Crystal & Space group & Case & Functional & Remark & Work function [eV] & expt. \\
\hline
Hf₃Cu₄Si₂ (101̄0) surface & P6̄2m, hexagonal & slab thickness = 16.2 Å & PBEsol & - & 3.6 & - \\
BaInGe (112̄0) surface & P3m1, trigonal & slab thickness = 6.8 Å & HSE06 & doubtful & 3.1 & - \\
rutile iridium oxide (100) surface & - & slab thickness = 9.0 Å & PBEsol & - & 6.4 & - \\
MnP-type zirconium monotelluride (110) surface & - & slab thickness = 6.7 Å & HSE06 & doubtful: the cells may differ in a second way, such as a distortion that only some of them made, so their differences needn't come from the stated change & 3.7 & - \\
CoPtSe₄ & - & Ga dopant on a Co site in a sheet, sublattice concentration 1/6 & HSE06 & - & 6.1 & - \\
Hf3Ir2RhAl3 & P-62m & (10-10) surface, 18.6 Å film & PBEsol & - & 4.2 & - \\
MgSc₃Ir₂ & - & (110)-oriented film, slab thickness of about 9 Å, indexed in the ordered cell, Ir atoms nearest the surface replaced with Ni & HSE06 & doubtful: this k-mesh is coarse for a metal & 3.6 & - \\
La₂AlSi (010) surface & Pmc2₁, orthorhombic & slab thickness = 12.1 Å & LDA & - & 3.4 & - \\
TiTaWRu (110) surface & P4mm, tetragonal & slab thickness = 17.7 Å & HSE06 & - & 4.6 & - \\
MoPd8 & I4/mmm & (110) surface, 5.8 Å film & r2SCAN & - & 4.8 & - \\
MgSc₃Au₂ (110) surface & P4/mmm, tetragonal & slab thickness = 9.7 Å & r2SCAN & - & 3.8 & - \\
Sr₃Ca₄ (001) surface & I4/mmm, tetragonal & slab thickness = 15.1 Å & WC & - & 1.0 & - \\
Cs₂TaBr₂I₄ (110) surface & C2/m, monoclinic & slab thickness = 19.3 Å & vdW-DF2 & - & 4.0 & - \\
Ag5In4 & P-1 & (010) surface, 9.1 Å film & r²SCAN+D3(BJ) & - & 4.2 & - \\
copper bismuth oxide (100) surface & I4/mmm, tetragonal & slab thickness = 3.9 Å & HSE06 & - & 4.7 & Bi2CuO4 (P4/ncc): work function 5.79 eV (film, UPS secondary-electron cutoff) \\
BeZnGe2As4 & I-42m & (100) surface, 8.3 Å film & PBEsol & - & 4.6 & - \\